We ran r2SCAN+rVV10 on LaFeO3 in R-3c (remark: doubtful: it includes the strain energy of another functional's geometry) and found that its formation energy per atom is -2.8 eV per atom. Experiment gives LaFeO3 (Pnma) a formation enthalpy of -1374 kJ/mol (298 K).

When W2Hf2S7Se in No. 6 is calculated with LAK (remark: doubtful: it includes the strain energy of another functional's geometry), the formation energy per atom is -1.0 eV per atom.

When V3Al2N in No. 213 is calculated with PBEsol, the formation energy per atom is -0.7 eV per atom.

We ran LDA on CoNiCu2 in No. 25 (remark: doubtful: it includes the strain energy of another functional's geometry) and found that its formation energy per atom is 0.2 eV per atom.

When AlGaB2As4 in No. 111 is calculated with WC, the formation energy per atom is 0.0 eV per atom.

When CoTiSn in No. 194 is calculated with RPBE (remark: doubtful: it includes the strain energy of another functional's geometry), the formation energy per atom is -0.2 eV per atom.

When GdPtHgMg in No. 216 is calculated with PBE, the formation energy per atom is -0.7 eV per atom.

We ran PET-MAD-S 1.6 (machine-learned potential) on Suzuki phase Li6MgF8 and found that its formation energy per atom is -3.3 eV per atom.

When TaMo in No. 221 is calculated with AM05, the formation energy per atom is -0.2 eV per atom.

When In2Ga2N3Sb in No. 38 is calculated with PET-OMAD-S (machine-learned potential), the formation energy per atom is 0.2 eV per atom.

We ran PBE on GePb8C in No. 44 and found that its formation energy per atom is 0.6 eV per atom.

When Li2PdH4 in No. 139 is calculated with PBE, the formation energy per atom is -0.3 eV per atom.

We ran r2SCAN on In3GaP3Bi in No. 25 (remark: doubtful: it includes the strain energy of another functional's geometry) and found that its formation energy per atom is -0.2 eV per atom.

When NbMnCoAl in F-43m is calculated with MACE-MPA-0 (machine-learned potential), the formation energy per atom is -0.4 eV per atom.

When WZrSi2 in No. 26 is calculated with PBEsol (remark: doubtful: it relaxed to a cell whose proportions differ from the given one's by over 8%), the formation energy per atom is -0.4 eV per atom.

When Sr2MnB6O12 in No. 148 is calculated with PBE+U, the formation energy per atom is -3.0 eV per atom.

We ran SevenNet-l3i5 (machine-learned potential) on La2YAlO6 in No. 148 and found that its formation energy per atom is -3.3 eV per atom.

When Al3TaO7 in No. 20 is calculated with MACE-MPA-0 (machine-learned potential), the formation energy per atom is -2.7 eV per atom.

We ran PET-OMat-S (machine-learned potential) on Sn2Pb3Si3 in No. 8 and found that its formation energy per atom is 0.3 eV per atom.

When Zr3SiO8 in R-3m is calculated with LDA, the formation energy per atom is -3.5 eV per atom.

We ran LDA on TaNbCo6 in No. 225 and found that its formation energy per atom is -0.3 eV per atom.

We ran PBE on Fe9Ga2Si in No. 139 and found that its formation energy per atom is -0.2 eV per atom.

We ran SevenNet-0 (machine-learned potential) on In2AlAs2Sb in No. 156 and found that its formation energy per atom is -0.2 eV per atom.

We ran PBEsol on AuCo4In3 in P-6m2 and found that its formation energy per atom is 0.4 eV per atom.